Computed values

[r2SCAN+U] GaAl2CrO6 (gallium aluminum chromium oxide) in #146: ρ = 4.96 g/cm³
[PBE] Ti2CS in P63/mmc: K0 = 180 GPa; vs observed: bulk modulus = 191 GPa (powder, synchrotron X-ray diffraction in a diamond anvil cell to 47 GPa)
[r²SCAN] LiZr5Sb3 in P63/mcm: ρ = 7.28 g/cm³, decomposition energy (negative if stable) = 92 meV atom⁻¹, atomization energy per atom = 4.85 eV per atom, electronic density of states at the Fermi level N(EF) = 0.62 per eV per atom
[r²SCAN] strontium metavanadate (SrV2O6) in #12: shear modulus G = 26 GPa, Young modulus = 65 GPa